{"formula": "AlIn₂Sc₃N₆", "sg": "C2/m, #12", "xc": "PBE", "remark": "doubtful: it includes the strain energy of another functional's geometry", "formation energy from the elements [eV atom⁻¹]": -0.93}
{"formula": "hcp Zn", "case": "(0001) surface plane, 7.4 Å thin film", "xc": "PBE+D3(BJ)", "work function [eV]": 4.24, "experimental value": "work function 4.4 eV (single crystal, (0001) face, photoemission)"}
{"formula": "In2GaAl2PAs4", "sg": "Cm", "xc": "PBE", "ρ [g/cc]": 4.513, "average nearest-neighbour interatomic distance [angstrom]": 2.489, "lattice parameter a [angstrom]": 13.76, "lattice constant b [angstrom]": 4.142, "lattice constant c [angstrom]": 10.14, "conventional unit cell angle β [°]": 119.4}
{"formula": "SnGeO₄", "sg": "P4̄2₁m, #113", "case": "(100) surface plane, 4.6 Å thin film", "xc": "PBEsol", "theoretical minimum direct energy gap [eV]": 2.617}
{"formula": "TiZrNO", "sg": "R3m, #160", "case": "neutral Ti vacancy, 28 atoms/cell", "xc": "PBEsol", "average DOS within approximately ±0.4 eV of the Fermi level [states/eV per atom]": 0.366}
{"formula": "SiC", "sg": "I-4m2", "case": "under +1% of biaxial strain in the (001) plane", "xc": "r2SCAN", "theoretical largest Eg near the Fermi energy [eV]": 1.551, "theoretical occupied-unoccupied gap [eV]": 1.551, "experimental value": "unstrained SiC (4H, P63mc): band gap 3.2 eV (scanning tunnelling spectroscopy)"}
{"formula": "WTeSe", "sg": "Pm, #6", "case": "two-dimensional crystal, N = 2 layers", "xc": "LDA", "remark": "doubtful", "average DOS within approximately ±0.2 eV of the Fermi level [states/eV per atom]": 0.152}
{"formula": "SnSi₂O₆", "sg": "C2/c, #15", "case": "neutral Sn vacancy, 36 atoms/cell", "xc": "LAK", "theoretical largest Eg near the Fermi energy [eV]": 3.322, "theoretical occupied-unoccupied gap [eV]": 0.000}
{"formula": "PbCsI₂Br perovskite", "sg": "P4/mmm, #123", "xc": "GLLB-SC", "direction-averaged hole mass mh (harmonic mean) [m0]": 0.179}
{"formula": "SnSiC₂", "sg": "R3m, #160", "case": "(112̄0) surface plane, 5.0 Å thin film", "xc": "PBEsol", "EA [eV]": 4.66}
{"formula": "B₄N₃P", "sg": "R3̄m, #166", "case": "two-dimensional crystal, N = 5 layers", "xc": "PBE+D3", "remark": "doubtful", "E_vac − E_VBM [eV]": 5.76}
{"formula": "NiCo", "sg": "P4/mmm, #123", "xc": "PBEsol", "average DOS within approximately ±0.2 eV of the Fermi level [states/eV per atom]": 1.167, "spin polarization near the Fermi level [%]": -72.98, "highest spin magnetic moment among all atomic sites [μB]": 1.734, "experimental value": "NiCo (alloy, Fm-3m): ordered moment 1.8 μB (for Co, neutron diffuse scattering)"}